First-principles data

r2SCAN predicts that Ni3B (trinickel boride) in Pnma (axes c < a < b) has a lattice constant a of 5.142 Å, a lattice constant b of 6.558 Å and a lattice constant c of 4.338 Å. In experiments on it, a = 5.227, b = 6.613, c = 4.39 Å (powder XRD, on the paper's own axes).
optB88-vdW on rev-vdW-DF2 geometries predicts that an ordered monolayer of the alkyne C6H10 (R-C≡CH → RCC* + ½ H2, R = butyl) on bare (100)-oriented copper surface (5.26 molecules per nm², 2 per cell) (remark: this kind of calculation missed its lab check; such changes were mostly too negative; noisy by about 0.05 eV) has a change in work function on coating of -1.92 eV.